Simulation summary

3C-AlN
functional: GW (G0W0 from PBE)
calculated lowest direct band-gap energy E_dir: 5.426 eV
measured: AlN (F-43m): smallest direct gap 5.93 eV (film, spectroscopic ellipsometry)

half-Heusler ThNiSn
functional: PBEsol
GH: 52.22 GPa
VRH-averaged elastic modulus E: 135.2 GPa
stiffness matrix element C11: 233.6 GPa
stiffness matrix element C12: 47.60 GPa
stiffness matrix element C44: 34.77 GPa

Al2 Ga1 Sb3 (Imm2)
functional: LDA
remark: doubtful: it includes the strain energy of another functional's geometry
ΔE relative to the Cm configuration: 0.194 meV per atom

Al1 As2 In1 (Pmn21)
functional: PBE
conduction-band effective mass: 0.04 m0

As4 Fe4 K1 Sr1 (C2/m)
functional: LDA
remark: doubtful: it includes the strain energy of another functional's geometry
enthalpy of formation: -0.53 eV atom⁻¹

PbZnSeTe (Fmmm)
functional: revPBE
enthalpy of formation: -0.10 eV atom⁻¹

Al2 Ga1 (P-3m1), (0001)-plane biaxial strain: -2.4%
functional: PBEsol
remark: doubtful
average Fermi velocity: 13.16 10⁵ m/s

Ge1 Ir1 Pd1 (P4/nmm)
functional: PBEsol
average volume per atom: 15.4 Å^3/atom